Computed values

Task: estimate the DFT-r2SCAN result for Cu$_4$Pt$_5$ (space group #139).
Answer: formation energy -0.12 eV/atom

Task: estimate the the study of adsorption in HSE06 (starting from r2SCAN's structures) result for the (001) surface of CuNi$_2$Ca$_2$ (space group #71).
Answer: adsorption energy of H by HSE06 -0.77 eV, adsorption energy of CO by HSE06 -2.146 eV and adsorption energy of H less that of CO by HSE06 1.37 eV

Q: What does the study of a defect (r2SCAN, against HSE06's band edges) give for a Mg$_{Zr}$ center in Pt$_3$Zr$_3$Sb$_4$ (space group #220)?
A: The defect's formation energy in mid-gap, under the growth that favours it is 1.30 eV.

Q: What does DFT-r2SCAN give for Ba$_5$GeTa$_{36}$O$_{96}$ (space group #5)?
A: The formation energy is -3.12 eV/atom.

Q: What does r2SCAN+rVV10 give for Hg$_3$Cs (space group #194)?
A: The bulk modulus is 15 GPa.

Q: What does DFT-r2SCAN give for NaLa16Cu15Sb32 (space group I-42m)?
A: The volume is 25.4 Å³/atom.

Task: estimate the r2SCAN+U+rVV10 result for the (021) surface of WHf$_2$O$_6$ (space group #12).
Answer: surface energy 1.38 J/m2

Task: estimate the DD-RSH-CAM with spin-orbit coupling result for Hf$_3$Ba$_4$O$_{10}$ (space group #139).
Answer: calculated excess of the least direct gap over the band gap by DD-RSH-CAM 0.12 eV

Task: estimate the DFT-r2SCAN result for the (1-10) surface of AgMn$_8$Sr$_8$Na$_7$H$_{48}$ (space group #8).
Answer: surface energy 0.41 J/m2

Task: estimate the DFT-HSE06 result for rhodium diantimonide (space group #14).
Answer: calculated least direct gap 0.27 eV and calculated band gap with spin-orbit coupling 0.15 eV

In the lab, Sm2Ti2O7 (Fd-3m) shows a band gap of 3.5 eV.
Q: What does DFT-HSE06 give for pyrochlore samarium dititanate (remark: 4f levels left out)?
A: The calculated least direct gap is 4.48 eV.

Task: estimate the the study of a defect in DD-RSH-CAM (with r2SCAN+rVV10's lattice and size correction) result for a H$_{i}$ center in ditellurium pentoxide (space group #4).
Answer: defect's acceptor level by DD-RSH-CAM, above the valence-band top 3.10 eV, defect's deepest level by DD-RSH-CAM, from the nearer band edge 1.48 eV, interstitial hydrogen's donor level below the conduction-band bottom, by DD-RSH-CAM 1.48 eV and formation energy of interstitial H⁺ at the valence-band top, from H2 gas, by DD-RSH-CAM -2.87 eV

Task: estimate the DFT-r2SCAN result for the (11-20) surface of Mg4CdS5 (space group R3m).
Answer: surface energy 0.62 J/m2

Task: estimate the DFT-r2SCAN result for ordered Ba$_{0.5}$Ca$_{0.5}$O$_2$ (space group #2).
Answer: bulk modulus 82 GPa

Task: estimate the DFT-r2SCAN result for NiSr$_{23}$Ba$_8$O$_{32}$ (space group #47).
Answer: density 5.27 g/cm³, energy above competing phases 82 meV/atom and cohesive energy 5.18 eV/atom

Q: What does the Wannier-Mott model (on r2SCAN's masses and permittivity) give for rhombohedral BiAlO3 (space group R3c) (remark: by the Wannier-Mott model)?
A: The calculated binding energy of the exciton that the optical gap counts is 0.18 eV.

Task: estimate the r2SCAN+rVV10 result for La16MgCu15Sb32 (space group I-42m).
Answer: shear modulus 34 GPa and Young's modulus 89 GPa

Task: estimate the DFT-r2SCAN result for the (10-10) surface of In$_3$Au$_2$Sc$_3$ (space group #189) (remark: on (10−10), next to Sc).
Answer: barrier to splitting adsorbed CH4 in r2SCAN 0.91 eV, barrier to splitting gaseous CH4 in r2SCAN 0.661 eV, energy of CH4's fragments side by side in r2SCAN -1.17 eV and transition-state energy for splitting CH4 in r2SCAN 0.66 eV

Task: estimate the r2SCANh result for Zn$_7$Mg$_8$Si$_{17}$As$_{32}$ (space group #82) (no spin).
Answer: formation energy -0.31 eV/atom

Experiment gives LiAlO2 (P41212) a volume of 10.43 Å³/atom (345 K, diffraction).
Task: estimate the DFT-r2SCAN result for alpha-lithium aluminum oxide (space group #166) (no spin).
Answer: volume 8.0 Å³/atom

Task: estimate the r2SCAN+U result for V$_4$NaO$_8$ (space group #8).
Answer: calculated least direct gap 0.50 eV

Q: What does RPBE give for the (100) surface of ZnAs2 (space group P21/c) (remark: relaxed again to a volume 9% larger than its try's)?
A: The adsorption energy of H by RPBE is 1.04 eV.

Q: What does DFT-r2SCAN give for the (210) surface of Zr$_{15}$CrPb$_{16}$O$_{48}$ (space group #1)?
A: The surface energy is 1.18 J/m2.

Q: What does DFT-r2SCAN give for RhCuAl2 (space group Cmme)?
A: The volume is 13.2 Å³/atom.

Q: What does DFT-r2SCAN give for Cu3InO6 (space group Cmmm)?
A: The largest atomic moment is 0.92 μB, the magnetisation is 0.00 T and the lead of parallel spins over the best other order is -49 meV per magnetic atom.

Q: What does DD-r2SCANH with spin-orbit coupling give for barium zirconium borate (space group #167)?
A: The excess of the least direct gap over the band gap by DD-r2SCANH is 0.00 eV.

Q: What does r2SCAN+rVV10 give for the (100) surface of Bi$_{12}$Rh$_4$La (space group #204)?
A: The surface energy is 0.73 J/m2.

Q: What does DFT-r2SCAN give for AlCdLa$_3$S$_7$ (space group #173)?
A: The formation energy is -1.99 eV/atom.

Task: estimate the r2SCAN+U result for the (101) surface of VBa$_3$O$_5$ (space group #130).
Answer: adsorption energy of H on an anion -0.53 eV

Task: estimate the DFT-r2SCAN result for Al$_8$Fe$_4$Y (space group #139).
Answer: density 4.62 g/cm³, energy above competing phases -28 meV/atom, cohesive energy 4.34 eV/atom and states at Fermi level 0.48 per eV per atom

Q: What does DFT-r2SCAN give for hexagonal ZrO (space group P-62m)?
A: The surface energy of the lowest termination of the easiest face is 1.68 J/m² and the work function of the lowest termination of the easiest face is 3.14 eV.

Task: estimate the DFT-r2SCAN result for LuAP (space group #62).
Answer: depth of the self-trapped hole's level 1.22 eV and hole self-trapping energy 0.465 eV